Calculated properties

- CoRuPt2Ni4Si8 (space group Cm): LDA (remark: doubtful: it includes the strain energy of another functional's geometry) CoPtNi2Si4–RuPtNi2Si4 mixing energy (Pm endmembers as reference) 12.23 meV per atom
- ScInN2, (11-20) film, ca. 7 Å thick: r2SCAN+rVV10 electron affinity 3.1 eV
- HfMoN2(11-20) (space group P-6m2), 4.4 Å thick: PBE electron work function 3.9 eV
- Ga3As2P(100) (space group I-4m2), 4.0 Å thick: PBE0@PBE computed band gap E_g 3.1 eV
- zincblende aluminium phosphide(110) (space group F-43m), 11.6 Å thick: HSE06@PBE E_vac − E_VBM 6.2 eV
- ZrGeO4 (space group F222), N substituting for O (3-fold site), under +1.5% of biaxial strain in the (110) plane (on the ordered crystal's own axes), 1 in 20: r2SCAN (remark: doubtful: it includes the strain energy of another functional's geometry) substitution energy E_sub 5.4 eV
- CoNiSi2 (space group Pmn21): r2SCAN E_form -0.5 eV atom⁻¹
- Pb2HfTiO6 (space group Amm2): PBE length of lattice vector a 8.006 Å, lattice constant b 5.811 Å, unit cell dimension c 5.982 Å
- VHfS4 (space group P2/m), sheet, 2 layers thick: r2SCAN+rVV10 electron work function 6.2 eV
- La2YLuO6 (space group P3m1), neutral Lu-on-La antisite (site 1 of 2), supercell size: 30 atoms, reference: pure elements: PBEsol E_form -0.2 eV
- aluminium hydride(100) (space group Pnnm), 8.1 Å thick: HSE06@PBE E_vac − E_VBM 6.2 eV
- P-gold monobromide, Cd at the Au position, 1 of 16 replaced: LDA (remark: doubtful) cell spin magnetic moment 0.001 μ_B, maximum spin magnetic moment on a single atom 0.000 μ_B
- Bi2Te3 (space group R-3m), sheet, 1 layer: LDA electron affinity 4.7 eV [expt.: Bi2Te3 (R-3m): electron affinity 5.2 eV]
- NbSiAs (space group P4/nmm), (100) surface, 7.0 Å film: PBEsol γ_surf 2.1 J/m^2
- MgCdIn4S8 (space group F-43m), Zn at the In position, with 12.5% zinc: r2SCAN computed largest eigenvalue gap in the neighborhood of the Fermi level 1.953 eV, computed HOMO-LUMO gap 0.000 eV
- Ti2ZrCN2 (space group P3m1), (11-20) surface, 6.2 Å film: PET-OMat-S (machine-learned potential) γ_surf 2.6 J/m^2
- GeSiO4 (space group Cmmm): revTPSS computed largest eigenvalue gap in the neighborhood of the Fermi level 3.392 eV, computed HOMO-LUMO gap 3.392 eV
- calcite-type magnesium carbonate, neutral vacancy on the O sublattice, supercell size: 40 atoms, reference: pure elements: MACE-MPA-0 (machine-learned potential) E_form 5.8 eV
- beta-indium(II) selenide (space group P63/mmc), sheet, 1L: PET-OMat-S+D3(BJ) (machine-learned potential) cleaving energy 0.3 J/m^2
- Sn2AsPCl2 (space group Pm), S at the As position, with 25% sulfur: r2SCAN+D3(BJ) length of lattice vector a 6.340 Å, lattice constant b 3.976 Å, unit cell dimension c 7.063 Å, mean distance between the dopant and its 3 nearest neighbours 2.559 Å, volumetric strain based on volume per atom 0.569 %
- Cd2Zn2SeTe3 (space group Pmm2): r2SCAN+rVV10 (remark: doubtful: it includes the strain energy of another functional's geometry) E_form -0.5 eV atom⁻¹
- erlichmanite (osmium(IV) sulfide): PBE mean atomic volume 15 Å^3/atom [expt.: volume 14.79 Å³/atom (diffraction)]
- In2SeS (space group P-3m1): LDA softest optical mode frequency at q = 0 (negative if unstable) 19.91 cm-1
- Ge2STe(010) (space group Cm), 16.1 Å thick: PBEsol (remark: doubtful: it includes the strain energy of another functional's geometry) γ_surf 0.4 J/m^2